{"formula": "SiGe", "sg": "P3m1", "case": "at 4 GPa", "lab value": "Si0.5Ge0.5 (diamond-type random alloy, Fd-3m): highest zone-centre phonon 490 cm⁻¹ (film, 300 K, Raman scattering)", "xc": "LDA", "remark": "without LO-TO splitting", "top zone-centre optical mode [1/cm]": 515}
{"formula": "Ge4S2SeTe", "sg": "Pm", "case": "+2% biaxial strain in the (001) plane, other dimensions held", "xc": "rev-vdW-DF2", "computed minimum direct energy gap [eV]": 0.786}
{"formula": "FeLi2O4Si", "sg": "Amm2, No. 38", "xc": "PBEsol", "net spin moment [μB/atom]": 0.00}
{"formula": "Sn", "sg": "Fm-3m", "lab value": "Sn (α, Fd-3m): band gap 0.0 eV (0 K)", "xc": "rev-vdW-DF2", "computed band gap Eg [eV]": 0.00}
{"formula": "AgZn", "sg": "P4/mmm", "case": "started as Cmmm", "lab value": "AgZn (β-brass (B2), Pm-3m): formation enthalpy -0.0325 eV/atom (298 K)", "xc": "PBE", "remark": "doubtful: it includes the strain energy of another functional's geometry", "E_form [eV atom⁻¹]": -0.02}
{"formula": "HgZnS2", "sg": "P3m1", "xc": "PBE", "C13 [GPa]": 39.65, "C33 [GPa]": 115.0, "C44 [GPa]": 19.30, "Poisson's ratio (Hill)": 0.334, "polycrystalline longitudinal elastic wave velocity vl [km/s]": 3.841, "transverse acoustic velocity vT in polycrystalline form [km/s]": 1.916}
{"formula": "Al2Cu3Pt3", "sg": "R-3m, No. 166", "xc": "EAM (force field)", "frequency of the lowest Γ-point optical mode (negative values denote imaginary frequencies) [1/cm]": 36.43}
{"formula": "BiFTe", "sg": "P63mc, No. 186", "xc": "PET-MAD-S 1.6+D3(BJ) (machine-learned potential)", "volume [Å³/atom]": 27.1}
{"formula": "NaLaHf2O6", "sg": "I-42m", "case": "on the lattice of NaLaTi2O6", "xc": "PBEsol", "average distance from each atom to its closest neighbor [Å]": 2.053, "Hf-site bond length averaged over the 6 nearest neighbours [Å]": 1.988}
{"formula": "Ag2I3", "sg": "R-3c", "case": "at 2 GPa", "xc": "PBE+D3(BJ)", "density of states within about 0.2 eV of the Fermi energy [states/eV per atom]": 1.041}
{"formula": "MnVAsP", "sg": "P3m1", "case": "at 1.5 GPa", "xc": "CHGNet 0.3.0 (machine-learned potential)", "volume [Å³/atom]": 13.4}
{"formula": "Hf3O8Ti", "sg": "P-4m2, No. 115", "xc": "LDA", "computed band gap Eg [eV]": 2.19}
{"formula": "VCrS4", "sg": "P-6m2", "case": "on the lattice of MoCrS4", "xc": "r²SCAN+rVV10", "density of states within about 0.2 eV of the Fermi energy [states/eV per atom]": 0.346, "spin polarisation near the Fermi level [%]": 57.44, "maximum local spin moment [μ_B]": 2.381}
{"formula": "Ag7NaO4", "sg": "R-3m, No. 166", "xc": "MACE-MPA-0 (machine-learned potential)", "E_form [eV atom⁻¹]": -0.33}
{"formula": "As5Cu3NiSb3", "sg": "Pm, No. 6", "xc": "PBE", "density of states within about 0.4 eV of the Fermi energy [states/eV per atom]": 0.448}
{"formula": "As4Cd2KRbY2", "sg": "Cm, No. 8", "case": "+1.5% biaxial strain in the (001) plane", "xc": "PBEsol", "volume [Å³/atom]": 26.9}
{"formula": "tetragonal HfO2", "case": "-0.8% uniaxial strain along [100]", "lab value": "unstrained HfO2 (monoclinic, P21/c): highest zone-centre phonon 774 cm⁻¹ (highest Raman-active mode, Raman spectroscopy)", "xc": "r²SCAN", "remark": "without LO-TO splitting", "top zone-centre optical mode [1/cm]": 681}
{"formula": "Cd3PbTe4", "sg": "R3m, No. 160", "xc": "SevenNet-0 (machine-learned potential)", "modulus of rigidity (Hill average) [GPa]": 7.58, "E_VRH [GPa]": 21.05, "C11 [GPa]": 42.93, "C12 [GPa]": 25.84, "C13 [GPa]": 24.19, "C33 [GPa]": 50.46}
{"formula": "Fe2PdMn", "sg": "P3m1", "xc": "PBEsol", "remark": "not the ground state; doubtful", "net spin moment [μB/atom]": 0.49}
{"formula": "Hf3N4Nb", "sg": "P4/mmm, No. 123", "xc": "revPBE", "volume [Å³/atom]": 11.7}
{"formula": "CGe2O2", "sg": "I-4m2, No. 119", "case": "-2% biaxial strain in the (001) plane", "xc": "PBE+D3(BJ)", "a [Å]": 3.068, "c-axis lattice parameter [Å]": 12.77, "theoretical density [g/cm3]": 5.229, "average distance from each atom to its closest neighbor [Å]": 1.834, "shortest O–X distance (X in the first shell) [Å]": 1.811, "longest O–X distance (X = first-shell neighbor) [Å]": 1.811}
{"formula": "N2TaV", "sg": "P-6m2, No. 187", "xc": "SCAN", "volume [Å³/atom]": 9.7}
{"formula": "BN", "sg": "P63/mmc, No. 194", "lab value": "band gap 5.95 eV (hexagonal, single crystal, direct, estimated from experiment)", "xc": "PBE", "computed band gap Eg [eV]": 3.62}
{"formula": "AuCl6Cs2P", "sg": "P4/mmm, No. 123", "xc": "r²SCAN+D3(BJ)", "volume [Å³/atom]": 27.1}